DFT results

With PBE, we obtain for Sn₂Fe₂Mn₂Pr (Pnnm) a formation enthalpy of -0.04 eV atom⁻¹. Calculations on MgSn₃O₄ (P4mm) with rVV10 yield a formation enthalpy of -1.67 eV atom⁻¹. Calculations on MgCuO2 (P3m1) with PBEsol yield a formation enthalpy of -1.61 eV atom⁻¹. Calculations on SnHfS₄ (Pmmn) with PBE yield a formation enthalpy of -0.86 eV atom⁻¹. With AM05, we obtain for MoZrSi (P6̄2m) (remark: doubtful: it includes the strain energy of another functional's geometry) a formation enthalpy of -0.71 eV atom⁻¹. With PBE, we obtain for Dy2V5Rh3 (Ibam) a formation enthalpy of -0.19 eV atom⁻¹. With PET-MAD-S 1.6 (machine-learned potential), we obtain for Y₅Si₃C (P6₃/mcm) a formation enthalpy of -0.75 eV atom⁻¹. Calculations on ZnMgO₂ (P3m1) (P3m1 order with 17% unlike pairs) with PBEsol+D3 yield a formation enthalpy of -2.16 eV atom⁻¹. With MACE-MPA-0+D3(BJ) (machine-learned potential), we obtain for monoclinic SnK₂Cl₆ a formation enthalpy of -1.73 eV atom⁻¹. Measurements on SnK2Cl6 (Fm-3m) find a formation enthalpy of -1518 kJ/mol (single crystal, 298 K). With PBEsol, we obtain for CaCu2PbSe4 (I-4) a formation enthalpy of -0.52 eV atom⁻¹. Calculations on AlLaO₃ (P3m1) with PBEsol yield a formation enthalpy of -2.86 eV atom⁻¹. As measured, La2Al2O6 (R-3c) has a formation enthalpy of -3588 kJ/mol (298 K). Calculations on Ti₂ScYO₆ (P3̄m1) with MACE-MPA-0 (machine-learned potential) yield a formation enthalpy of -3.30 eV atom⁻¹. Calculations on MoTa₂VSi₈ (P4/mmm) with r2SCAN (remark: doubtful: it includes the strain energy of another functional's geometry) yield a formation enthalpy of -0.38 eV atom⁻¹. With PBE, we obtain for GeSiO₄ (Imm2) (remark: doubtful: it includes the strain energy of another functional's geometry) a formation enthalpy of -2.09 eV atom⁻¹. With PBE, we obtain for TaTiO₄ (Cmc2₁) a formation enthalpy of -2.72 eV atom⁻¹. With PBE+D3(BJ), we obtain for WNbS₃Se (P3m1) a formation enthalpy of -0.96 eV atom⁻¹. With MACE-MPA-0 (machine-learned potential), we obtain for Co₃IrSi₄ (Pm) a formation enthalpy of -0.56 eV atom⁻¹. With PBEsol, we obtain for Ta₂LiNaO₆ (Fm3̄m) a formation enthalpy of -2.67 eV atom⁻¹. With PBEsol, we obtain for H₁₂CrAs₄Cl₂I (C2/m) a formation enthalpy of -0.12 eV atom⁻¹. With PET-MAD-S 1.6 (machine-learned potential), we obtain for Ga₂Ca (P6/mmm) (remark: doubtful: it relaxed to a cell whose proportions differ from the given one's by over 8%) a formation enthalpy of -0.60 eV atom⁻¹. In the lab, Ga2Ca (P63/mmc) shows a formation enthalpy of -116 kJ/mol (give or take 0.05, at 298 K, by liquid-gallium solution calorimetry). With PET-MAD-S 1.6 (machine-learned potential), we obtain for WZr₄Si₅ (R3̄m) a formation enthalpy of -0.49 eV atom⁻¹. With optB86b-vdW, we obtain for ScCsRb₂F₆ (I4/m) (remark: doubtful: it includes the strain energy of another functional's geometry) a formation enthalpy of -3.42 eV atom⁻¹. With PBE, we obtain for Ga₄ZnCdO₈ (C2/m) a formation enthalpy of -1.60 eV atom⁻¹. With PET-OMAD-S (machine-learned potential), we obtain for YNbSi2 (Pmc21) a formation enthalpy of -0.70 eV atom⁻¹.